Computed values

## SrPtGaAl2 (I4mm)
r²SCAN results
volume per atom: 20.3 A^3/atom

## YCrIn5 (P4/mmm)
r²SCAN results
volume per atom: 23.9 A^3/atom

## KCuP2S5 (P2_1/c)
r²SCAN results
volume per atom: 23.3 A^3/atom

## Ca3AgC (P-1)
r²SCAN results
volume per atom: 27.7 A^3/atom

## Hf2FeCo2IrAl2 (P-4m2)
r²SCAN results
volume per atom: 14.2 A^3/atom

## CaRh6SiAs3 (P-6m2)
r²SCAN results
volume per atom: 15.2 A^3/atom

## CuSn4 (I4/mmm)
r²SCAN results
volume per atom: 24.9 A^3/atom

## Al2CrS4 (I-4)
r²SCAN results
volume per atom: 21.9 A^3/atom

## La5Y (Cmmm)
r²SCAN results
volume per atom: 37.2 A^3/atom

## AcAg2BSe4 (I222)
r²SCAN results
volume per atom: 23.1 A^3/atom

## Na2Ta2(P2O7)3 (P63/m)
r²SCAN results
volume per atom: 14.6 A^3/atom

## RaEuBr4 (C2/c)
r²SCAN+rVV10 results
volume per atom: 35.3 A^3/atom

## TlS2IO8 (C2/m)
r²SCAN results
volume per atom: 17.7 A^3/atom

## Ti2Ta3Mo4 (P-3m1)
r²SCAN results
volume per atom: 16.5 A^3/atom

## NdYNBr3 (C2/m)
r²SCAN+rVV10 results
volume per atom: 26.7 A^3/atom

## LiCuF6 (C2/c)
r²SCAN results
volume per atom: 11.9 A^3/atom

## C6H7N2NaO6 (P-1)
r²SCAN+rVV10 results
volume per atom: 9.7 A^3/atom
experimental value: volume 10.24 Å³/atom (295 K, diffraction)

## Fe2Sb3Te (Pm)
r²SCAN results
volume per atom: 21.1 A^3/atom

## TiNbIr2 (P4/mmm)
r²SCAN results
volume per atom: 15.4 A^3/atom

## Tl3InSe2 (C2/m)
r²SCAN+rVV10 results
volume per atom: 30.8 A^3/atom

## C4H2Cl2N2S (P2_1/c)
r²SCAN+rVV10 results
volume per atom: 14.1 A^3/atom
experimental value: volume 14.52 Å³/atom (100 K, diffraction)

## CsLuMnSe3 (Cmcm)
r²SCAN+rVV10 results
volume per atom: 29.2 A^3/atom

## CuSiF6·4H2O (P2_1/c)
r²SCAN+rVV10 results
volume per atom: 8.4 A^3/atom
experimental value: volume 8.87 Å³/atom (296 K, diffraction)

## La2Ni4InGa3 (P-4m2)
r²SCAN results
volume per atom: 18.1 A^3/atom

## K2PCl5 (I4mm)
r²SCAN+rVV10 results
volume per atom: 27.0 A^3/atom

## BaGa2Al2 (P4/nmm)
r²SCAN results
volume per atom: 22.7 A^3/atom

## ErWO4Cl (C2/m)
r²SCAN results
volume per atom: 17.0 A^3/atom

## YMgNi (C2/m)
r²SCAN results
volume per atom: 20.5 A^3/atom

## V2Te2O9 (Fdd2)
r²SCAN results
volume per atom: 13.3 A^3/atom
experimental value: volume 13.21 Å³/atom (diffraction)

## Cu3SF2 (Imm2)
r²SCAN results
volume per atom: 12.5 A^3/atom

## BaCdV2O7 (Pnma)
r²SCAN results
volume per atom: 14.8 A^3/atom

## Ra3Fe3TaSi2O14 (P321)
r²SCAN+U results
volume per atom: 15.1 A^3/atom